DFT results

Al$_{2}$Ga$_{3}$InP$_{6}$ (No. 146) / PET-MAD-S 1.6+D3(BJ) (machine-learned potential) (remark: without LO-TO splitting) / ω$_{max}$(Γ): 453 cm-1
Bi$_{2}$Te$_{3}$, nanosheet, +1% biaxial strain in its plane / LDA / calculated lowest direct band-gap energy E$_{dir}$: 1.178 eV
CoCuSi2 (Pmc21), +2% biaxial strain in the (001) plane / GGA-PBEsol / density of states within about 0.2 eV of the Fermi energy: 0.321 states/eV per atom / mean in-plane normal stress in the tension-positive convention: 3.938 GPa
Sn$_{8}$NiPd (No. 21) / MACE-MPA-0 (machine-learned potential) / compression modulus: 56 GPa
Cr$_{3}$C$_{2}$ (No. 62) / LDA / density of states within about 0.4 eV of the Fermi energy: 0.722 states/eV per atom
InGa$_{5}$N$_{6}$ (No. 156), +1% biaxial strain in the (0001) plane / PBE+D3 / average electron effective mass: 0.13 mₑ
SiGe (No. 45) / PET-OMAD-S (machine-learned potential) / V/N: 19.3 Å3/atom
In$_{2}$Ca (No. 194) / GGA-PBEsol / density of states within about 0.4 eV of the Fermi energy: 0.187 states/eV per atom
W$_{2}$TiGe$_{3}$Si$_{3}$ (No. 8) / GGA-PBEsol / enthalpy of formation: -0.31 eV per atom
Hg$_{2}$STe (No. 156), +2% uniaxial strain along [0001], other dimensions held / GGA-PBEsol / softest optical mode frequency at q = 0 (negative if unstable): 19.68 cm-1
PtTiS$_{4}$ (No. 10) / PBE+D3(BJ) / calculated lowest direct band-gap energy E$_{dir}$: 0.327 eV
V$_{3}$W$_{2}$C$_{5}$ (No. 119), on the lattice of W2Si3C5 / GGA-PBEsol / calculated band gap: 0.00 eV
Na2HOI (Pnma) / PBE+D3(BJ) (remark: doubtful) / directionally averaged hole effective mass (harmonic mean): 2.786 mₑ
CuGaRbN$_{2}$ (No. 115) / GGA-PBE / density of states within about 0.2 eV of the Fermi energy: 0.763 states/eV per atom
PdSb (No. 225) / LAK / calculated band gap: 0.00 eV; vs expt.: PdSb (B8_1, P63/mmc): band gap = 0 eV (a metal, no gap)
Pt3IrAl4 (R3) / PET-OMat-S (machine-learned potential) / softest optical mode frequency at q = 0 (negative if unstable): 87.09 cm-1
tetragonal perovskite TiPbO$_{3}$, +2.4% uniaxial strain along [001] / SevenNet-l3i5 (machine-learned potential) / V/N: 14.4 Å3/atom; vs expt.: unstrained TiPbO3 (P4mm): volume = 12.62 Å³/atom (298 K, diffraction)
Ga$_{2}$STe$_{2}$ (No. 160) / LDA / softest optical mode frequency at q = 0 (negative if unstable): 15.32 cm-1
SnSi$_{3}$O$_{8}$ (No. 1) / MACE-MPA-0 (machine-learned potential) / VRH shear modulus G: 15.70 GPa / Young's modulus (Voigt–Reuss–Hill average): 40.35 GPa / ν$_{VRH}$: 0.285 / longitudinal acoustic velocity (polycrystalline average): 4.684 km s⁻¹ / transverse wave speed c$_{T}$ in a polycrystalline solid: 2.569 km s⁻¹ / Debye temperature Θ$_{D}$ from the average sound velocity: 318.1 K
wurtzite HgTe / RPBE / V/N: 38.5 Å3/atom; vs expt.: HgTe (F-43m): volume = 33.70 Å³/atom (diffraction)
2H-SiC (P63mc) / BLYP / directionally averaged hole effective mass (harmonic mean): 0.658 mₑ; vs expt.: SiC (α, P63mc): hole mass = 1 m_e (weighted average)
SnGeTe$_{2}$ (No. 166) / MACE-MPA-0 (machine-learned potential) / V/N: 29.8 Å3/atom
TaScO$_{4}$ (No. 115), at 2.5 GPa / GGA-PBE / directionally averaged hole effective mass (harmonic mean): 1.158 mₑ
PdNi3Si8 (Cmmm) / MACE-MPA-0 (machine-learned potential) / enthalpy of formation: -0.29 eV per atom